DFT results

With DFT (PBE), we obtain for Ru3CoAl6 in P3m1 a density of states within about 0.2 eV of the Fermi energy of 0.507 states/eV per atom.

With DFT (PBEsol), we obtain for InAlO3 in R3c a c13 of 92.35 GPa, a c33 of 251.0 GPa and a c44 of 93.60 GPa.

Calculations on cubic CaZrO3 in Pm-3m (on the lattice of SrZrO3) with DFT (r2SCAN) yield a nearest-neighbor distance averaged over all atoms of 2.247 Å and a ⟨d⟩ from the Ca site to its 12 NNs of 2.935 Å.

Calculations on antiperovskite Sc3BPb (applied [110]–[001] shear of +3%) with DFT (r2SCAN) yield a density of states within about 0.2 eV of the Fermi energy of 0.216 states/eV per atom, a ΔE vs. the undeformed cell of 3.741 meV/atom and a shear stress of 1.956 GPa.

With DFT (PBEsol), we obtain for TiSnSi2O8 in Immm a calculated lowest direct bandgap of 1.912 eV.

With hybrid DFT (HSE06), we obtain for InGaAs2 in P3m1 a calculated VBM–CBM gap of 0.4 eV. In experiments on Ga0.5In0.5As (alloy, F-43m), the band gap is 0.72 eV (polycrystal, 300 K, direct, n = 5e16 to 2.5e18 cm-3, photoconductivity).

With DFT (PBE), we obtain for BaCoPtGa2 in P21/c a largest atomic spin magnetic moment of 0.000 μ_B.

With DFT (PBE), we obtain for Pb3ZrTi2O9 in Pmm2 a unit cell dimension a of 3.947 Å, a b of 11.75 Å, a density of 7.316 g/cm^3, a nearest-neighbor distance averaged over all atoms of 2.021 Å, a minimum distance from O to its nearest neighbors of 1.742 Å and a distance from oxygen to the furthest atom in its first coordination sphere of 2.127 Å.

Calculations on SnGeScSb3Te8 in Pm with DFT (r2SCAN) yield a cell volume per atom of 32 A^3/atom.

With TPSS, we obtain for TiSnS4 in P-3m1 a mh* (harmonic average over directions) of 0.653 m_0.

Calculations on GeZr3O8 in C222 (with the lattice vectors of HfZr3O8) with DFT (PBE) yield a nearest-neighbor distance averaged over all atoms of 2.045 Å and a ⟨d⟩ from the Ge site to its 6 NNs of 2.002 Å.

Calculations on K2TaVO6 in P4/mmm with MACE-MPA-0 (machine-learned potential) yield a minimum optical phonon frequency ω_min at the Γ point (imaginary modes negative) of -453.3 1/cm.

Calculations on LiSi in Fd-3m with SevenNet-l3i5 (machine-learned potential) yield a minimum optical phonon frequency ω_min at the Γ point (imaginary modes negative) of -141.8 1/cm.

With DFT (PBEsol), we obtain for Ag2SnWO6 in R-3 a formation energy from the elements of -1.4 eV atom⁻¹.

With HSE06@PBE, we obtain for MgCdIn4O8 in F-43m (with the lattice vectors of MgCdGa4O8) a calculated lowest direct bandgap of 3.797 eV.

Calculations on Hf2TaMoSi4 in Pmm2 with DFT (PBEsol) yield a formation energy from the elements of -0.4 eV atom⁻¹.

Calculations on Ga2AlN3 in I-4m2 with HSE06@PBE yield a calculated VBM–CBM gap of 3.5 eV. In experiments on Ga2AlN3 (alloy, P63mc), the band gap is 4.09 eV (film, photoluminescence peak).

With SCAN, we obtain for AuCl in P63/mmc (remark: doubtful: it relaxed to a cell whose proportions differ from the given one's by over 8%) a minimum optical phonon frequency ω_min at the Γ point (imaginary modes negative) of -101.1 1/cm.

Calculations on AlB3N4 in Pmm2 with HSE06@PBE yield a calculated VBM–CBM gap of 4.1 eV.

With DFT (LDA), we obtain for Mg6ZnSn in P4/mmm a formation energy from the elements of 0.0 eV atom⁻¹.

Calculations on CrNbN2 in P-6m2 with MACE-MPA-0 (machine-learned potential) (remark: not the ground state) yield a cell volume per atom of 10 A^3/atom.

With PET-OMAD-S (machine-learned potential), we obtain for buetschliite (K2CaC2O6) (-1% (0001) biaxial strain) a ΔE vs. the undeformed cell of 1.165 meV/atom and a mean in-plane stress (negative in compression) of -1.398 GPa.

Calculations on a sheet of Mo3SnTe8 (+1.2% biaxial strain in its plane) with PBE+D3(BJ) (remark: doubtful) yield a work function Φ of 4.6 eV.

With SevenNet-0+D3(BJ) (machine-learned potential), we obtain for CuInP2Se6 in P-31c (+1.5% (0001) biaxial strain) a ΔE vs. the undeformed cell of 2.214 meV/atom and a mean in-plane stress (negative in compression) of 1.037 GPa.

Calculations on Fe3Co4Ni5 in Pmm2 (applied [001]–[010] shear of +1.8%) with SevenNet-l3i5 (machine-learned potential) yield a ΔE vs. the undeformed cell of 1.556 meV/atom and a shear stress of 2.524 GPa.

With LCBOP (force field), we obtain for a sheet of C (-1.2% biaxial strain in its plane) (remark: without LO-TO splitting) a top zone-centre optical mode of 1624 1/cm.

With MS2, we obtain for a freestanding sheet of HfS2 (biaxial strain ε∥ = +2.25%) an electron affinity χ of 5.0 eV.

Calculations on monoclinic HfO2 in P21/c with SevenNet-0 (machine-learned potential) yield a GH of 90.59 GPa and a Hill Young's modulus EH of 230.5 GPa. In the lab, HfO2 (P21/c) shows a shear modulus of 109.2 GPa (powder, sonic resonance at room temperature) and a Young's modulus of 246 GPa (monoclinic, ceramic, 298 K).

With PET-OMAD-S (machine-learned potential), we obtain for SrTaP2I in Ima2 a minimum optical phonon frequency ω_min at the Γ point (imaginary modes negative) of -59.31 1/cm.

Calculations on a sheet of GeSSe (+1% biaxial strain in its plane) with hybrid DFT (HSE06) (remark: doubtful: it includes the strain energy of another functional's geometry) yield a ΔE vs. the undeformed cell of 6.775 meV/atom.

Calculations on InB2N2P in P3m1 with SCAN yield a cell volume per atom of 11 A^3/atom.

With WC, we obtain for Fe4Co3Ni in Cmmm (-1.5% (001) biaxial strain) a net magnetic moment μ of 2.1 μB per atom.